zinc telluride (ZnTe) in P6<sub>4</sub>22, no. 181, Ti dopant on a Zn site, 1 in every 12 substituted
functional: evGW0@r2SCAN
remark: doubtful: the run may have ended in a false, metastable or unconverged electronic or spin state
calculated maximum gap around the Fermi energy: 1.198 eV
expt.: undoped ZnTe (zinc blende, F-43m): band gap = 2.25 eV

zirconium trisulfide (ZrS<sub>3</sub>) in P2<sub>1</sub>/m, no. 11, Mn dopant on a S site (site 1 of 3), 1 in every 24 substituted
functional: HSE
calculated maximum gap around the Fermi energy: 0.479 eV
calculated gap between the highest occupied and lowest unoccupied levels: 0.000 eV
highest spin magnetic moment among all atomic sites: 4.383 Bohr magnetons
expt.: undoped ZrS3 (ZrSe3 type, P21/m): optical gap = 2.2 eV (optical absorption)

2H-silicon carbide, W dopant on a Si site, 1 in every 36 substituted
functional: TPSSh
calculated maximum gap around the Fermi energy: 1.227 eV
calculated gap between the highest occupied and lowest unoccupied levels: 0.984 eV
total magnetization of the cell: 2 Bohr magnetons
highest spin magnetic moment among all atomic sites: 1.267 Bohr magnetons
expt.: undoped SiC (2H, P63mc): band gap = 3.2 eV

SnGeO<sub>4</sub> in Cmmm, no. 65
functional: sX-LDA
calculated maximum gap around the Fermi energy: 2.889 eV
calculated gap between the highest occupied and lowest unoccupied levels: 2.889 eV

PbCd<sub>2</sub>Te<sub>3</sub> in Pmn2<sub>1</sub>, no. 31
functional: HISS
calculated maximum gap around the Fermi energy: 1.964 eV
calculated gap between the highest occupied and lowest unoccupied levels: 1.964 eV

kutnohorite CaMnC<sub>2</sub>O<sub>6</sub>
functional: r²SCAN
calculated maximum gap around the Fermi energy: 3.373 eV
calculated gap between the highest occupied and lowest unoccupied levels: 3.373 eV

KMnF4 in P21/c
functional: HISS
calculated maximum gap around the Fermi energy: 4.978 eV
calculated gap between the highest occupied and lowest unoccupied levels: 4.978 eV
highest spin magnetic moment among all atomic sites: 3.462 Bohr magnetons
expt.: ordered moment = 2.83 μB (for Mn, 1.5 K, neutron powder diffraction)

LuWO<sub>4</sub>Cl in P-1, no. 2
functional: SG4
calculated maximum gap around the Fermi energy: 3.382 eV
calculated gap between the highest occupied and lowest unoccupied levels: 3.382 eV

chalcopyrite cadmium silicon arsenide
functional: HSE
calculated maximum gap around the Fermi energy: 1.422 eV
calculated gap between the highest occupied and lowest unoccupied levels: 1.422 eV
expt.: band gap = 1.52 eV (chalcopyrite, 300 K, direct, undoped)

Cu2FeSiS4 in Pmn21
functional: HISS
calculated maximum gap around the Fermi energy: 2.745 eV
calculated gap between the highest occupied and lowest unoccupied levels: 2.745 eV
highest spin magnetic moment among all atomic sites: 3.536 Bohr magnetons
expt.: ordered moment = 2.9 μB (for Fe, give or take 0.1, at 2 K, by neutron diffraction, on a powder)

SnPtS<sub>2</sub>Se<sub>2</sub> in C2, no. 5
functional: r2SCAN0
calculated maximum gap around the Fermi energy: 1.364 eV
calculated gap between the highest occupied and lowest unoccupied levels: 1.364 eV

RbAgO<sub>2</sub> in C2/c, no. 15, N dopant on an O site, 1 in every 16 substituted
functional: B3LYP
calculated maximum gap around the Fermi energy: 3.074 eV
calculated gap between the highest occupied and lowest unoccupied levels: 3.074 eV
total magnetization of the cell: 1 Bohr magnetons
highest spin magnetic moment among all atomic sites: 0.853 Bohr magnetons

NaBaIrH<sub>6</sub> in F-43m, no. 216, Ru dopant on an Ir site, 1 in every 4 substituted
functional: HSE
remark: doubtful: the run may have ended in a false, metastable or unconverged electronic or spin state
calculated maximum gap around the Fermi energy: 2.462 eV
calculated gap between the highest occupied and lowest unoccupied levels: 2.462 eV

Ca2MnO3 in P-3m1, In substituting for Mn, 1 in 4
functional: optPBE-vdW
remark: doubtful: the moment doesn't fit the electron count, so bands are partly filled on this k-mesh
calculated maximum gap around the Fermi energy: 0.881 eV
calculated gap between the highest occupied and lowest unoccupied levels: 0.000 eV

Tl<sub>5</sub>Te<sub>2</sub>Br in I4/mcm, no. 140, neutral antisite Tl on the Te sublattice, 32-atom simulation cell
functional: GGA-PBEsol
calculated maximum gap around the Fermi energy: 0.234 eV
calculated gap between the highest occupied and lowest unoccupied levels: 0.000 eV

Br2Cl2Cs2Pt in Pmm2, orthorhombic, Se atom occupying a Br lattice site (Se(Br)), site fraction 1/8
functional: HSE03
remark: doubtful
calculated maximum gap around the Fermi energy: 1.244 eV

Na<sub>3</sub>Tl<sub>2</sub>Br<sub>5</sub> in C2/m, no. 12, neutral Na monovacancy (5-fold site), 30-atom simulation cell
functional: HSE
calculated maximum gap around the Fermi energy: 4.243 eV
calculated gap between the highest occupied and lowest unoccupied levels: 0.000 eV

Zn<sub>3</sub>SeTe<sub>2</sub> in Pmm2, no. 25
functional: GGA-PBEsol
calculated maximum gap around the Fermi energy: 0.878 eV
calculated gap between the highest occupied and lowest unoccupied levels: 0.878 eV

Mg<sub>3</sub>ZnO<sub>4</sub> in Imm2, no. 44
functional: HSE
calculated maximum gap around the Fermi energy: 3.882 eV
calculated gap between the highest occupied and lowest unoccupied levels: 3.882 eV

scheelite hafnium germanate, Mn dopant on a Hf site, 1 in every 4 substituted
functional: HSE
calculated maximum gap around the Fermi energy: 2.341 eV
calculated gap between the highest occupied and lowest unoccupied levels: 2.341 eV
total magnetization of the cell: 3 Bohr magnetons
highest spin magnetic moment among all atomic sites: 2.926 Bohr magnetons

GaAl3As4 in I-42m, Sn substituting for Al (site 1 of 2), 1 in 15
functional: WC
calculated maximum gap around the Fermi energy: 1.275 eV
calculated gap between the highest occupied and lowest unoccupied levels: 0.000 eV
expt.: undoped Ga0.25Al0.75As (alloy, F-43m): band gap = 2.0 eV (300 K, indirect, Schottky barrier photoresponse)

ZrPtS3Te in P3m1
functional: SCAN+rVV10
calculated maximum gap around the Fermi energy: 0.233 eV
calculated gap between the highest occupied and lowest unoccupied levels: 0.233 eV

Mg<sub>4</sub>CdZn<sub>3</sub>O<sub>8</sub> in Pm, no. 6
functional: DD-RSH-CAM
calculated maximum gap around the Fermi energy: 4.503 eV
calculated gap between the highest occupied and lowest unoccupied levels: 4.503 eV

cesium tetrabromothallate(III) (CsTlBr<sub>4</sub>) in P2<sub>1</sub>2<sub>1</sub>2<sub>1</sub>, no. 19, Se dopant on a Br site (site 1 of 4), doped with 6.25% selenium
functional: BEEF-vdW
calculated maximum gap around the Fermi energy: 0.291 eV

GeBi<sub>4</sub>Te<sub>7</sub> in P-3m1, no. 164
functional: HSE
calculated maximum gap around the Fermi energy: 0.776 eV
calculated gap between the highest occupied and lowest unoccupied levels: 0.776 eV
expt.: band gap = 0.21 eV (electrical resistivity)

KLi2LuSb2 in P-3m1, trigonal, Na atom occupying a Li lattice site (Na(Li)), site fraction 1/18
functional: optB88-vdW
calculated maximum gap around the Fermi energy: 0.567 eV
calculated gap between the highest occupied and lowest unoccupied levels: 0.567 eV

kesterite CZTSe in I-4, no. 82, Re dopant on a Sn site, 1 in every 5 substituted
functional: AK13
calculated maximum gap around the Fermi energy: 0.221 eV
calculated gap between the highest occupied and lowest unoccupied levels: 0.221 eV
expt.: undoped Cu2ZnSnSe4 (tetragonal, I-4): band gap = 1.0 eV

Y<sub>3</sub>ScO<sub>6</sub> in R-3, no. 148, Au dopant on a Sc site (site 1 of 2), 1 in every 4 substituted
functional: r²SCAN
calculated maximum gap around the Fermi energy: 2.305 eV
calculated gap between the highest occupied and lowest unoccupied levels: 1.254 eV

HfMoO<sub>4</sub> in I4<sub>1</sub>/amd, no. 141, neutral interstitial Xe atom, 24-atom simulation cell
functional: GGA-PBEsol
calculated maximum gap around the Fermi energy: 0.830 eV
calculated gap between the highest occupied and lowest unoccupied levels: 0.000 eV

Hf<sub>2</sub>Zr<sub>2</sub>S<sub>7</sub>Se in P3m1, no. 156, neutral S monovacancy (site 6 of 7), 48-atom simulation cell
functional: HSE06+D3(BJ)
remark: doubtful: the moment doesn't fit the electron count, so bands are partly filled on this k-mesh
calculated maximum gap around the Fermi energy: 0.579 eV
calculated gap between the highest occupied and lowest unoccupied levels: 0.000 eV
total magnetization of the cell: 1.5 Bohr magnetons
highest spin magnetic moment among all atomic sites: 0.190 Bohr magnetons

lithium niobite (LiNbO<sub>2</sub>)
functional: B3PW91
calculated maximum gap around the Fermi energy: 2.752 eV
calculated gap between the highest occupied and lowest unoccupied levels: 2.752 eV

In<sub>4</sub>GaAlN<sub>6</sub> in R3, no. 146
functional: vdW-DF-cx
calculated maximum gap around the Fermi energy: 0.481 eV
calculated gap between the highest occupied and lowest unoccupied levels: 0.481 eV